Calculated properties

## 21R-CSi (R3m, rhombohedral), (0001)-plane biaxial strain: +1.2%
EDIP (force field) results
ΔE vs. the undeformed cell: 4.663 meV/atom
half-trace of the in-plane stress tensor (compression negative): 5.917 GPa

## PtSe2 (P-3m1, trigonal), cell parameters taken from SnSe2
rev-vdW-DF2 results
average nearest-neighbor distance: 2.563 Å
average distance from the Pt site to its 6 nearest neighbors: 2.563 Å

## TaNbO5 (Cmmm)
PBE0@PBE results
calculated minimum vertical band gap: 3.802 eV

## orthorhombic FeS2, ε_biax = +2% in the (001) plane, all other strains zero
PBEsol results
remark: doubtful
harmonic average of the effective mass of holes over crystal directions: 1.975 m₀

## PbSb2Te4 (I-4m2)
PET-OMat-S (machine-learned potential) results
remark: without LO-TO splitting
highest optical phonon frequency at Γ: 115 1/cm

## AsIn6P4Sb (C2, monoclinic)
PBE results
unit cell dimension a: 6.115 Å
b: 18.29 Å
lattice parameter c: 6.113 Å
D_calc: 4.904 g/cm^3
average nearest-neighbor distance: 2.618 Å
lattice angle β of the conventional cell: 90.01 deg

## CInZr2 MAX phase, (0001)-plane biaxial strain: +3%
MACE-MPA-0 (machine-learned potential) results
atomic volume: 19 Å^3/atom

## B1 HNa
PBEsol results
remark: without LO-TO splitting
highest optical phonon frequency at Γ: 527 1/cm
lab value: highest zone-centre phonon 500.3 cm⁻¹ (powder, zone-centre TO phonon)

## Bi3GeSbTe7 (P3m1, trigonal)
rVV10 results
atomic volume: 34 Å^3/atom

## S3SnSr (P63/mmc, hexagonal)
MACE-MPA-0 (machine-learned potential) results
formation energy from the elements: -0.9 eV atom⁻¹

## Li3Sb (Fm-3m, cubic)
PBE results
unit cell dimension a: 6.551 Å
D_calc: 3.369 g/cm^3
average nearest-neighbor distance: 2.837 Å
shortest bond length from Li to its first coordination sphere: 2.837 Å
largest Li–ligand distance in the first coordination shell: 2.837 Å
lab value: a = 6.594 Å (powder X-ray diffraction), density 3.29 g/cm³ (β)

## As4Cd2SbTa (Pmm2, orthorhombic)
PET-OMAD-S+D3(BJ) (machine-learned potential) results
formation energy from the elements: 0.2 eV atom⁻¹